crystal  symmetry  system  functional  result  measured
spinel cobalt chromite  Fd3̄m, #227  -  r2SCAN0  spin moment of cobalt 2.54 μB; spin moment of chromium 2.47 μB  -
cobalt monoboride (CoB)  Pnma, #62  -  PBE  spin moment of cobalt 0.00 μB  -
Heusler Co₂FeGe  -  -  HSE06+D3  spin moment of cobalt 1.58 μB; spin moment of iron 3.29 μB  ordered moment = 2.56 μB (for Fe, 5 K, powder neutron diffraction)
LaCoGe₃  I4mm, #107  -  vdW-DF3-opt2  spin moment of cobalt 0.00 μB  -
Co₂MnSn  Fm3̄m, #225  -  r2SCAN+D3  spin moment of cobalt 1.06 μB; spin moment of manganese 3.37 μB  ordered moment = 0.75 μB (L2_1, for Co), ordered moment = 4 μB (L2_1, for Mn)
dicobalt silicide (Co₂Si)  Pnma, #62  -  vdW-DF-cx  spin moment of cobalt 0.31 μB  -
perovskite potassium cobalt fluoride  Pm3̄m, #221  -  revTPSS  spin moment of cobalt 2.52 μB  ordered moment = 3.3 μB (perovskite, for Co)
L21 Co₂MnSi  -  -  BLYP  spin moment of cobalt 1.06 μB; spin moment of manganese 2.94 μB  ordered moment = 0.75 μB (Heusler, for Co), ordered moment = 3.6 μB (L21, for Mn)
CoS2  Pa-3  -  r2SCAN+D4  spin moment of cobalt 1.04 μB  ordered moment = 0.882 μB (pyrite type, single crystal, for Co, 20 K, unpolarised neutron diffraction)
Co₃Al₂Si₃O₁₂  Ia3̄d, #230  -  PBE+U  spin moment of cobalt 2.65 μB  -
CdCl2-type cobalt chloride  -  -  BEEF-vdW  spin moment of cobalt 2.55 μB  ordered moment = 3.1 μB (rhombohedral, for Co, neutron diffraction)
ilmenite-type cobalt titanate  -  -  PBE  spin moment of cobalt 2.43 μB  ordered moment = 3.08 μB (ilmenite, for Co, 1.5 K, neutron powder diffraction)
full-Heusler Co₂TiSn  -  -  r2SCAN  spin moment of cobalt 1.25 μB; spin moment of titanium 0.23 μB  ordered moment = 1.03 μB (for Co, Moment per Co)
perovskite rubidium cobalt fluoride  -  -  revPBE+D3  spin moment of cobalt 2.53 μB  RbCoF3 (phase not stated): ordered moment = 3 μB (for Co, 4.2 K)
stannite copper cobalt tin sulfide  -  geometry: r2SCAN  PBEsol with its own U and V  spin moment of cobalt 2.46 μB  -
Co₃Sn₂S₂  R3̄m, #166  -  r2SCANh  spin moment of cobalt 1.21 μB  ordered moment = 0.269 μB (rhombohedral shandite-type kagome, for Co, 2 K, neutron powder diffraction)